DFT results

Q: What does LAK give for hcp Pt (P63/mmc)?
A: The volume is 16.2 Å³/atom.
In experiments on Pt (Fm-3m), the volume is 15.08 Å³/atom (diffraction).